formula  symmetry  theory  remark  lattice parameter c [Å]  expt.
monoclinic C14H24Si2  C2/m  HSE06+D3  doubtful: two programs disagree under rVV10  5.585  a = 14.083, b = 10.649, c = 5.723 Å (single crystal, 173 K, single-crystal X-ray diffraction, on the paper's own axes)